Simulation summary

## cubic ZnTe
hybrid DFT (HSE06) results
theoretical energy gap: 2.25 eV
lab value: band gap = 2.39 eV (2 K)